{"formula": "Y2OsNiSi2Ge2", "sg": "Pm", "xc": "vdW-DF-cx", "electronic DOS in a window of about ±0.4 eV centered on the Fermi energy [states/eV per atom]": 0.497}
{"formula": "Hf2 Se1 Te5 Zr1", "sg": "P3m1", "xc": "HISS", "electronic DOS in a window of about ±0.4 eV centered on the Fermi energy [states/eV per atom]": 0.093}
{"formula": "La1 Mg10 Pd2", "sg": "P-1", "case": "neutral Mg vacancy (V_Mg) (10-fold site), supercell of 26 atoms", "xc": "AM05", "electronic DOS in a window of about ±0.4 eV centered on the Fermi energy [states/eV per atom]": 0.546}
{"formula": "Ge3 Sc10 Te3", "sg": "P-62m", "case": "Zr-for-Sc substitution (Zr_Sc) (next to 3 Ge, 10 Sc and 2 Te), on 1 of 20 sublattice sites", "xc": "HSE06", "electronic DOS in a window of about ±0.4 eV centered on the Fermi energy [states/eV per atom]": 0.567}
{"formula": "Al2 Ba1 Pt1", "sg": "R3m", "case": "neutral Ba vacancy (V_Ba), supercell of 32 atoms", "xc": "v2-sregTM", "electronic DOS in a window of about ±0.4 eV centered on the Fermi energy [states/eV per atom]": 0.578}
{"formula": "Nb1 S4 W1", "sg": "R3m", "xc": "r2SCAN-L", "electronic DOS in a window of about ±0.4 eV centered on the Fermi energy [states/eV per atom]": 0.368}
{"formula": "Pd6 Ta1 Te1", "sg": "P4/mmm", "case": "neutral C interstitial (C_i), supercell of 32 atoms", "xc": "LDA", "electronic DOS in a window of about ±0.4 eV centered on the Fermi energy [states/eV per atom]": 0.526}
{"formula": "L10 NiFe", "xc": "PBEsol", "electronic DOS in a window of about ±0.4 eV centered on the Fermi energy [states/eV per atom]": 0.839, "spin polarisation in the vicinity of the Fermi level [%]": -20.41, "largest single-site spin moment (m_max) [Bohr magnetons]": 2.574, "experiment": "Fe0.5Ni0.5 (alloy, Fm-3m): ordered moment 2.6 μB (for Fe, neutron diffraction and magnetometry)"}
{"formula": "C4 Hf1 Si1 Ti6", "sg": "P-6m2", "case": "Ag-for-Ti substitution (Ag_Ti) (site 2 of 3), on 1 of 24 sublattice sites", "xc": "HSEsol", "electronic DOS in a window of about ±0.4 eV centered on the Fermi energy [states/eV per atom]": 0.310}
{"formula": "Nb1 Rh1 Zr2", "sg": "P4/mmm", "xc": "HSE06", "electronic DOS in a window of about ±0.4 eV centered on the Fermi energy [states/eV per atom]": 0.764}
{"formula": "Heusler TaCo2Al", "xc": "r2SCAN", "electronic DOS in a window of about ±0.4 eV centered on the Fermi energy [states/eV per atom]": 0.227, "spin polarisation in the vicinity of the Fermi level [%]": 97.21, "largest single-site spin moment (m_max) [Bohr magnetons]": 1.158, "experiment": "ordered moment 0.75 μB (for Co)"}
{"formula": "CoPtNi6", "sg": "P-6m2", "case": "neutral Co-on-Ni antisite (site 1 of 2), 24-atom cell", "xc": "HSE06", "remark": "doubtful: the cells may be in different spin or electronic states, so their differences needn't come from the stated change", "electronic DOS in a window of about ±0.4 eV centered on the Fermi energy [states/eV per atom]": 0.273, "spin polarisation in the vicinity of the Fermi level [%]": -28.93, "total magnetization of the cell [Bohr magnetons]": 24.65, "largest single-site spin moment (m_max) [Bohr magnetons]": 2.296}
{"formula": "Ir1 Mo1", "sg": "Pmma", "xc": "MS1", "electronic DOS in a window of about ±0.4 eV centered on the Fermi energy [states/eV per atom]": 0.630}
{"formula": "Al8 Fe4 Lu1", "sg": "I4/mmm", "case": "neutral C interstitial (C_i), supercell of 26 atoms", "xc": "vdW-DF2", "electronic DOS in a window of about ±0.4 eV centered on the Fermi energy [states/eV per atom]": 0.558, "spin polarisation in the vicinity of the Fermi level [%]": -16.76, "total magnetization of the cell [Bohr magnetons]": 7.815, "largest single-site spin moment (m_max) [Bohr magnetons]": 1.202}
{"formula": "Al1 Ca1 O1 Y2", "sg": "P4/mmm", "xc": "PBEsol", "electronic DOS in a window of about ±0.4 eV centered on the Fermi energy [states/eV per atom]": 0.426, "Voigt–Reuss–Hill shear modulus [GPa]": 57.69, "E_VRH [GPa]": 139.4, "single-crystal elastic constant C11 [GPa]": 164.5, "single-crystal elastic constant C12 [GPa]": 49.05, "single-crystal elastic constant C13 [GPa]": 38.10}
{"formula": "Co1 Pt2 W1", "sg": "I4/mmm", "case": "Zr-for-W substitution (Zr_W), on 1 of 9 sublattice sites", "xc": "PBEsol", "electronic DOS in a window of about ±0.4 eV centered on the Fermi energy [states/eV per atom]": 0.971, "spin polarisation in the vicinity of the Fermi level [%]": -27.27, "total magnetization of the cell [Bohr magnetons]": 5.891, "largest single-site spin moment (m_max) [Bohr magnetons]": 1.068}
{"formula": "Ga5 Ir1 Zr3", "sg": "P31m", "case": "Al-for-Ga substitution (Al_Ga) (12-fold site), on 1 of 15 sublattice sites", "xc": "BEEF-vdW", "electronic DOS in a window of about ±0.4 eV centered on the Fermi energy [states/eV per atom]": 0.448}
{"formula": "As3 La8 N1 P3", "sg": "R-3m", "case": "O-for-P substitution (O_P), on 1 of 6 sublattice sites", "xc": "LDA", "electronic DOS in a window of about ±0.4 eV centered on the Fermi energy [states/eV per atom]": 0.542}
{"formula": "C1 Co3 Ga1", "sg": "Pm-3m", "case": "Si-for-Ga substitution (Si_Ga), on 1 of 7 sublattice sites", "xc": "HSE06", "electronic DOS in a window of about ±0.4 eV centered on the Fermi energy [states/eV per atom]": 0.315}
{"formula": "Al1 Ba1 In1 Pd2", "sg": "Cmme", "case": "Y-for-Ba substitution (Y_Ba), on 1 of 6 sublattice sites", "xc": "PBEsol", "electronic DOS in a window of about ±0.4 eV centered on the Fermi energy [states/eV per atom]": 0.538}
{"formula": "ordered CoNi3Si0.5Ge1.5", "sg": "Pm", "case": "neutral Co vacancy (V_Co) (next to 5 Ge and 8 Ni), supercell of 24 atoms", "xc": "TASK", "electronic DOS in a window of about ±0.4 eV centered on the Fermi energy [states/eV per atom]": 0.505}
{"formula": "Mo2Ru3Ni3", "sg": "P-6m2", "case": "Pt substituting for Ru, 1 in 9", "xc": "PBEsol", "electronic DOS in a window of about ±0.4 eV centered on the Fermi energy [states/eV per atom]": 0.815}
{"formula": "CaZn3Ga", "sg": "I4mm", "case": "In substituting for Ga, 1 in 5", "xc": "AM05", "electronic DOS in a window of about ±0.4 eV centered on the Fermi energy [states/eV per atom]": 0.406}
{"formula": "Ta1 Ti1 W4", "sg": "Cmmm", "case": "vanadium-for-Ti substitution, on 1 of 6 sublattice sites", "xc": "PBEsol", "electronic DOS in a window of about ±0.4 eV centered on the Fermi energy [states/eV per atom]": 0.668}